Crystal & Space group & System & lab value & Method & Volume [Å³ per atom] \\
\hline
Hf3MnCu3Be2 & P-62m & - & - & DFT (PBEsol) & 14.0 \\
zinc silicon nitride & P$\bar{4}$m2, #115 & - & - & r2SCAN meta-GGA & 10.2 \\
Li2W5S12 & P2 & - & - & r2SCAN+rVV10 & 21.9 \\
BaCaGa4O8 & Imm2 & - & volume = 14.01 Å³/atom (293 K, diffraction) & r2SCAN meta-GGA & 14.0 \\
Ga2Ti2O7 & C2/c & - & - & r2SCAN meta-GGA & 12.4 \\
thallium gallium molybdenum oxide TlGa$_{3}$Mo$_{3}$O$_{11}$ & P6$_{3}$mc, #186 & - & - & r2SCAN meta-GGA & 11.2 \\
TcPt4 & R-3m & no spin & - & r2SCAN meta-GGA & 15.1 \\
yttrium protactinium arsenide Y$_{4}$Pa$_{3}$As$_{7}$ & I4/mmm, #139 & - & - & r2SCAN meta-GGA & 24.4 \\
erbium ruthenium gallium germanide Er$_{3}$Ru$_{2}$GaGe$_{2}$ & C2/m, #12 & - & - & r2SCAN meta-GGA & 19.5 \\
CeNaGe$_{2}$N$_{4}$ & I$\bar{4}$, #82 & - & - & r2SCAN meta-GGA & 13.3 \\
intermetallic Ti$_{4}$CuGa$_{11}$ & I4/mmm, #139 & - & - & r2SCAN meta-GGA & 15.0 \\
Sc2Pt5Al & Pbam & - & - & r2SCAN meta-GGA & 15.8 \\